Q: What does OFR2 give for Ni3AgInBi in P-6m2 (remark: doubtful: it includes the strain energy of another functional's geometry)?
A: The energy of formation is 0.29 eV per atom.

Task: estimate the DFT (r2SCAN) result for Ag2CaGeSSe3 in P1 (remark: doubtful: it includes the strain energy of another functional's geometry).
Answer: energy of formation -0.74 eV per atom

Q: What does rev-vdW-DF2 give for W3MoSSe7 in Cm?
A: The energy of formation is -0.64 eV per atom.

Task: estimate the DFT (r2SCAN) result for BaSrMgGa2P4 in Cm.
Answer: energy of formation -0.86 eV per atom

Task: estimate the DFT-PBEsol result for Al4CoY in Cmcm.
Answer: energy of formation -0.53 eV per atom

Q: What does DFT-PBEsol give for Ga4Al3N2As5 in Imm2?
A: The energy of formation is -0.27 eV per atom.

Q: What does MACE-MPA-0 (machine-learned potential) give for Rh6CrLa in P4/mmm?
A: The energy of formation is -0.19 eV per atom.

Task: estimate the DFT (r2SCAN) result for Al3Ga4P4As3 in R3m.
Answer: energy of formation -0.56 eV per atom

Task: estimate the DFT-PBEsol result for K2PdF6 in Fm-3m.
Answer: energy of formation -2.13 eV per atom
In experiments on K2PdF6 (P-3m1), the formation enthalpy is -2040 kJ/mol (at 298 K, by solution calorimetry).

Task: estimate the DFT-PBEsol result for Ti2TaO6 in P-31m (ordered P-31m structure with 33% unlike-atom pairs) (remark: doubtful).
Answer: energy of formation -2.94 eV per atom

Task: estimate the hybrid DFT (HSE06) result for Fe4Pt3 in R3.
Answer: energy of formation -0.40 eV per atom

Q: What does DFT-PBEsol give for Mg4GeTeSe4 in I4/m?
A: The energy of formation is -0.96 eV per atom.

Task: estimate the DFT (LDA) result for Pd4In3Sn3 in P3m1 (remark: doubtful: it includes the strain energy of another functional's geometry).
Answer: energy of formation -0.45 eV per atom

Q: What does WC give for V6C3B in R3 (remark: doubtful: it includes the strain energy of another functional's geometry)?
A: The energy of formation is -0.51 eV per atom.

Q: What does DFT-PBEsol give for Ba4SbBr5 in C2/m?
A: The energy of formation is -2.04 eV per atom.

Q: What does vdW-DF2 give for Sn2CdS3 in I4/mmm (remark: doubtful: it includes the strain energy of another functional's geometry)?
A: The energy of formation is -0.54 eV per atom.